Calculated properties

| compound | space group | system | method | compression modulus [GPa] | measured |
|---|---|---|---|---|---|
| Cd3Zn3S5Se | P3m1 | - | MACE-MPA-0 (machine-learned potential) | 55 | - |
| HfZr2MoN4 | C2/m | - | PET-OMat-S (machine-learned potential) | 254 | - |
| CsSnBrI2 perovskite | P4/mmm | - | PBEsol | 19 | - |
| Ba2AlTaO6 | Fm-3m | - | r2SCAN | 178 | - |
| Sb2S3 | R-3m | - | vdW-DF-cx | 40 | Sb2S3 (Pnma): bulk modulus 26.9 GPa |
| ordered Cd0.5Zn0.5S0.5Se0.5 | P3m1 | - | Stillinger-Weber (force field) | 68 | - |
| ordered ScIn0.5Al0.5O3 | P-6m2 | - | MACE-MPA-0 (machine-learned potential) | 164 | - |
| Mg2AsCl | R3m | - | PBE | 26 | - |
| HfSiC2 | P63mc | - | SevenNet-0 (machine-learned potential) | 193 | - |
| MgPbO2 | P4mm | - | MACE-MPA-0+D3(BJ) (machine-learned potential) | 46 | - |
| FeCoNi2 | Cm | - | MACE-MPA-0 (machine-learned potential) | 188 | - |
| ordered Cd0.5Zn0.5O | P3m1 | - | PBEsol | 117 | - |
| CuCo6Ni | Pm | - | PET-OMat-S (machine-learned potential) | 181 | - |
| TiS2 | P-3m1 | - | PBE+D3(BJ) | 47 | bulk modulus 45.9 GPa |
| BiSbSe3 | P21/m | - | optB88-vdW | 32 | - |
| Ru4CSi3 | R3 | - | MACE-MPA-0 (machine-learned potential) | 158 | - |
| VAl2Ge | P4/mmm | - | SevenNet-l3i5 (machine-learned potential) | 115 | - |
| TiSiO4 | Cmmm | - | LDA | 275 | - |
| Zr3C2N | P-31m | - | PET-OMat-S (machine-learned potential) | 221 | - |
| PbSi3C3Sn | Pmm2 | - | PET-OMAD-S (machine-learned potential) | 122 | - |
| Ni7Al2Si2 | P-6m2 | - | MACE-MPA-0 (machine-learned potential) | 165 | - |
| CuInSe2 | P3m1 | - | PBE | 49 | CuInSe2 (chalcopyrite, I-42d): bulk modulus 62 GPa |
| MgHf2O5 | Cmcm | - | MACE-MPA-0 (machine-learned potential) | 133 | - |
| Li4AuCuSb2 | R3m | - | PBEsol | 60 | - |
| CsBr | Pm-3m | in the CsCl lattice | PBE | 32 | unstrained CsBr (Pm-3m): bulk modulus 16.7 GPa |
| CuAu-type In0.5Ga0.5P | - | - | PET-OMAD-S+D3(BJ) (machine-learned potential) | 77 | - |
| rock-salt InN | Fm-3m | - | MACE-MPA-0 (machine-learned potential) | 171 | bulk modulus 170 GPa |
| Mo6Cu7 | R-3m | - | MACE-MPA-0 (machine-learned potential) | 251 | - |
| ordered Na0.5Li0.5TaO3 | R3 | - | MACE-MPA-0 (machine-learned potential) | 71 | - |
| HfNbC2 | P-6m2 | - | MACE-MPA-0 (machine-learned potential) | 230 | - |
| Hg2AsCl | R3m | - | LDA | 39 | - |
| Cd2HgS3 | P3m1 | - | PET-OMat-S+D3(BJ) (machine-learned potential) | 58 | - |